Relaxed structures from a DFT study of CdTe (F-43m) with Na on 1.56% of the Cd sites (2.3×10²⁰ cm⁻³); periodic array of neutral dopants, at the undoped r2SCAN+rVV10 lattice

They can include metastable forms, forms that only their symmetry keeps from distorting, and reference structures, such as a clean host or a free molecule. Many lattices were held, and may come from another functional.

A doped cell (63 Cd, 1 Na and 64 Te atoms), relaxed in r2SCAN on the undoped crystal's lattice:
128
Lattice="0 13.0339 13.0339 13.0339 0 13.0339 13.0339 13.0339 0" pbc="T T T"
Na 0 0 0
Cd 3.261 3.261 0.03
Cd 9.773 9.773 0.03
Te 4.904 4.904 1.634
Te 8.13 8.13 1.634
Te 1.686 1.686 1.686
Te 11.347 11.347 1.686
Cd 3.261 0.03 3.261
Cd 0.03 3.261 3.261
Cd 6.515 3.259 3.259
Cd 3.259 6.515 3.259
Cd 9.775 6.519 3.259
Cd 6.519 9.775 3.259
Cd 13.004 9.773 3.261
Cd 9.773 13.004 3.261
Te 4.904 1.634 4.904
Te 1.634 4.904 4.904
Te 8.147 4.887 4.887
Te 4.887 8.147 4.887
Te 11.4 8.13 4.904
Te 8.13 11.4 4.904
Te 14.666 11.402 4.877
Te 11.402 14.666 4.877
Cd 3.259 3.259 6.515
Cd 9.775 3.259 6.519
Cd 6.517 6.517 6.517
Cd 3.259 9.775 6.519
Cd 9.775 9.775 6.515
Cd 16.287 9.781 6.51
Cd 13.034 13.034 6.497
Cd 9.781 16.287 6.51
Te 8.13 1.634 8.13
Te 4.887 4.887 8.147
Te 11.4 4.904 8.13
Te 1.634 8.13 8.13
Te 8.147 8.147 8.147
Te 14.669 8.147 8.147
Te 4.904 11.4 8.13
Te 11.407 11.407 8.142
Te 17.92 11.399 8.147
Te 8.147 14.669 8.147
Te 14.66 14.66 8.142
Te 11.399 17.92 8.147
Cd 9.773 0.03 9.773
Cd 6.519 3.259 9.775
Cd 13.004 3.261 9.773
Cd 3.259 6.519 9.775
Cd 9.775 6.515 9.775
Cd 16.287 6.51 9.781
Cd 0.03 9.773 9.773
Cd 6.515 9.775 9.775
Cd 13.032 9.773 9.773
Cd 19.558 9.781 9.781
Cd 3.261 13.004 9.773
Cd 9.773 13.032 9.773
Cd 16.294 13.036 9.773
Cd 6.51 16.287 9.781
Cd 13.036 16.294 9.773
Cd 9.781 19.558 9.781
Te 11.347 1.686 11.347
Te 1.686 11.347 11.347
Te 8.13 4.904 11.4
Te 14.666 4.877 11.402
Te 4.904 8.13 11.4
Te 11.407 8.142 11.407
Te 17.92 8.147 11.399
Te 8.142 11.407 11.407
Te 14.664 11.404 11.404
Te 21.191 11.402 11.402
Te 4.877 14.666 11.402
Te 11.404 14.664 11.404
Te 17.925 14.66 11.407
Te 8.147 17.92 11.399
Te 14.66 17.925 11.407
Te 11.402 21.191 11.402
Cd 9.773 3.261 13.004
Cd 13.034 6.497 13.034
Cd 3.261 9.773 13.004
Cd 9.773 9.773 13.032
Cd 16.294 9.773 13.036
Cd 6.497 13.034 13.034
Cd 13.034 13.034 13.034
Cd 19.571 13.034 13.034
Cd 9.773 16.294 13.036
Cd 16.294 16.294 13.032
Cd 13.034 19.571 13.034
Cd 19.551 19.551 13.042
Te 11.402 4.877 14.666
Te 8.147 8.147 14.669
Te 14.66 8.142 14.66
Te 4.877 11.402 14.666
Te 11.404 11.404 14.664
Te 17.925 11.407 14.66
Te 8.142 14.66 14.66
Te 14.664 14.664 14.664
Te 21.191 14.666 14.666
Te 11.407 17.925 14.66
Te 17.92 17.92 14.669
Te 14.666 21.191 14.666
Cd 9.781 6.51 16.287
Cd 6.51 9.781 16.287
Cd 13.036 9.773 16.294
Cd 9.773 13.036 16.294
Cd 16.294 13.032 16.294
Cd 13.032 16.294 16.294
Cd 19.558 16.287 16.287
Cd 16.287 19.558 16.287
Te 11.399 8.147 17.92
Te 8.147 11.399 17.92
Te 14.66 11.407 17.925
Te 11.407 14.66 17.925
Te 17.92 14.669 17.92
Te 14.669 17.92 17.92
Te 21.18 17.922 17.922
Te 17.922 21.18 17.922
Cd 9.781 9.781 19.558
Cd 13.034 13.034 19.571
Cd 19.551 13.042 19.551
Cd 16.287 16.287 19.558
Cd 13.042 19.551 19.551
Cd 19.551 19.551 19.551
Cd 26.06 19.551 19.551
Cd 19.551 26.06 19.551
Te 11.402 11.402 21.191
Te 14.666 14.666 21.191
Te 17.922 17.922 21.18
Te 21.18 21.18 21.18
Cd 19.551 19.551 26.06
